Simulation summary

We ran vdW-DF-cx on AuMo in Pmmn (constrained to the TaAu lattice) and found that its mean density of states in a window of roughly ±0.2 eV centred on EF is 0.827 states/eV per atom.

When HfMo2S8W in P-6m2 (constrained to the WTiMo2S8 lattice) is calculated with r2SCAN+D3(BJ), the mean nearest-neighbour distance is 2.424 Å and the ⟨d⟩ from the Hf site to its 6 NNs is 2.471 Å.

When Rh2Co3Ni in C2/m is calculated with GGA-PBEsol (remark: without LO-TO splitting), the maximum zone-center phonon frequency (no LO-TO splitting) is 279 cm-1.

When TaV3Nb2Ru2 in Fmmm is calculated with PET-OMAD-S (machine-learned potential), the average volume per atom is 14.7 Å^3/atom.

When chalcopyrite Sb2SiZn ((100)-plane biaxial strain: +1%, cell clamped out of plane) is calculated with SevenNet-0+D3(BJ) (machine-learned potential) (remark: without LO-TO splitting), the maximum zone-center phonon frequency (no LO-TO splitting) is 312 cm-1.

In experiments on unstrained CuGaSe2 (I-42d), the band gap is 1.7 eV (experimental value quoted from Samanta). When chalcopyrite CuGaSe2 (biaxially strained by -0.5% in the (100) plane) is calculated with r2SCAN+D4, the calculated minimum direct band gap is 0.642 eV.

When AgMn2Te4Tl in I-42m is calculated with DFT-LDA, the calculated minimum direct band gap is 0.531 eV.

In experiments on Mg2GeO4 (phase not stated), the bulk modulus is 179 GPa. When Mg2GeO4 in I-42m is calculated with rigid-ion Morse (force field) (remark: doubtful: it relaxed to a cell whose proportions differ from the given one's by over 8%), the K0 is 85 GPa.

When Sc2Se4Sn in R-3m is calculated with rVV10 (remark: without LO-TO splitting), the maximum zone-center phonon frequency (no LO-TO splitting) is 260 cm-1.

When AlGaNP in P3m1 (constrained to the GaAlNAs lattice) is calculated with GGA-PBEsol, the lowest optical phonon frequency at Γ (imaginary shown as negative) is 73.75 cm-1.

We ran r2SCAN meta-GGA on AsLaRu2Si in I4mm (biaxially strained by -0.5% in the (001) plane) and found that its cell parameter a is 4.200 Å, its unit cell dimension c is 10.26 Å, its ρ is 8.147 g/cc, its mean nearest-neighbour distance is 2.556 Å, its shortest bond length from Si to its first coordination sphere is 2.361 Å and its largest Si–ligand distance in the first coordination shell is 2.361 Å.

When NbO10P2Sb in P4mm (biaxially strained by -1.6% in the (001) plane) is calculated with GGA-PBEsol, the elastic strain energy is 7.191 meV atom⁻¹ and the mean in-plane stress σ∥ (positive = tensile) is -6.253 GPa.